DFT results

According to MACE-MPA-0 (machine-learned potential), Ba2SrCaTi4O12 (I4/mmm, #139) has a volume per atom of 13 Å3/atom. According to LDA, the (001) surface of rock-salt LiCl (Fm-3m) (12.8 Å film) has an ionization energy of 7.5 eV. At the GGA-PBEsol level, a C_S center in Pb2TeS (R-3m, #166) (biaxial ε∥ = -1.5% in (0001) ({111} in cubic indices), 1/7 substitution) (remark: doubtful) shows a net μ_spin per cell of 0.492 μB and a max. atomic spin moment ms of 0.115 μB. At the r2SCAN+rVV10 level, a slab cut parallel to the (100) plane of Pt2GeSi (~10 Å slab cut parallel to {110} of the tetragonal parent structure, with Ti occupying the outermost Ge sites) shows a workfunction of 4.6 eV. According to GGA-PBEsol, a Ba_Sr center in SrCd (Pm-3m, #221) (1/16 substitution) has an energy of substitution of 0.0 eV. At the GGA-PBEsol level, the (010) surface of FeB4 (Pnnm) (5.3 Å film) (remark: doubtful) shows a workfunction of 5.9 eV. According to GGA-PBE, a Bi_Ge center in CaPd2Ge2 (I4/mmm, #139) (-1.5% biaxial strain in the (001) plane (indexed on the ordered cell), 1 in 10) has a density of states within about 0.4 eV of the Fermi energy of 0.534 states/eV per atom. According to GGA-PBEsol, a sheet of HfSnS2Se2 has a workfunction of 6.1 eV. According to PBE+D2, a neutral N vacancy (next to 2 Nb and 4 Ti) in TiNbCN (I-4m2) (32-atom cell, from the pure elements) (remark: doubtful: it includes the strain energy of another functional's geometry) has a formation enthalpy of 2.5 eV. At the revTPSS level, a Sn_Sb center (next to 1 Al and 3 Ga) in GaAl2Sb3 (P3m1, #156) (1/12 substitution) (remark: doubtful: it includes the strain energy of another functional's geometry) shows an energy of substitution of 0.8 eV. At the PW91 level, In4GaAlP6 (Pm) shows a calculated widest gap in the density of states around EF of 0.893 eV and a calculated gap between the highest occupied and lowest unoccupied levels of 0.893 eV. At the LDA level, a sheet of beta-MgCl2 (P-3m1) (4 layers) shows a conduction band minimum below the vacuum level of 2.9 eV. At the LDA level, a freestanding sheet of Mo2SSe3 (C2/m, #12) (1 ML) shows an enthalpy of formation of -0.8 eV/atom. According to GGA-PBE, K2NiF4-type Sr2MnO4 (remark: not the ground state) has a max. atomic spin moment ms of 2.636 μB. In experiments on it, the ordered moment is 2.42 μB (K2NiF4 type, for Mn, along c, neutron diffraction). According to GGA-PBEsol, a freestanding sheet of 3R-niobium diselenide (1 ML) has a workfunction of 5.6 eV. As measured, NbSe2 (P63/mmc) has a work function of 5.9 eV. At the SCAN level, a neutral Mo_Ti center in TiMoNi4 (F-43m, #216) (24-atom supercell, elemental reference states) (remark: doubtful: it includes the strain energy of another functional's geometry) shows a formation enthalpy of 1.0 eV. At the rev-vdW-DF2 level, In3Se2S (Cm, #8) shows a calculated minimum direct energy gap of 0.339 eV. At the PW91 level, a Pb_In center in Sc3InN4 (R-3m, #166) (1/4 substitution) shows a calculated widest gap in the density of states around EF of 0.495 eV and a calculated gap between the highest occupied and lowest unoccupied levels of 0.000 eV. According to PBE+D3(BJ), a neutral S_i center in W4SSe7 (P3m1, #156) (36-atom supercell, elemental reference states) has a formation enthalpy of 1.6 eV. According to PBE+D3(BJ), a Zn_Ga center (site 7 of 8) in Ga2TeSe (P3m1, #156) (Zn doping level: 12.5%) has a unit-cell parameter a of 3.923 Å, a unit-cell parameter c of 32.04 Å, a mean dopant-site bond length (CN = 4) of 2.548 Å and a per-atom volume change ΔV/V0 of -1.904 %. At the PET-OMat-S (machine-learned potential) level, Ti2N (I41/amd) shows a volume per atom of 13 Å3/atom. Measurements on it find a volume of 12.58 Å³/atom (diffraction). According to r2SCAN+D3(BJ), a freestanding sheet of γ-gallium(II) selenide (R3m, #160) (1 ML) has an ionization energy of 6.1 eV. Measurements on GaSe (P-6m2) find an ionisation energy of 5.4 eV (ultraviolet photoemission in ultrahigh vacuum). According to GGA-PBE, sphalerite-type cadmium selenide has a ν_VRH of 0.349, a longitudinal wave speed cL in a polycrystal of 3.507 km/s, a transverse acoustic velocity vT in polycrystalline form of 1.690 km/s and a ΘD (elastic) of 182.9 K. In the lab, CdSe (P63mc) shows a Poisson's ratio of 0.37, a longitudinal speed of sound of 3.86 km/s (300 K), a transverse speed of sound of 1.59 km/s and a Debye temperature of 180 K. At the PBE+D4 level, a neutral V_Ga center (site 3 of 4) in Ga4Se3S (P3m1, #156) (simulation box of 32 atoms) (remark: doubtful: the moment doesn't fit the electron count, so bands are partly filled on this k-mesh) shows a net μ_spin per cell of 0.555 μB and a max. atomic spin moment ms of 0.060 μB.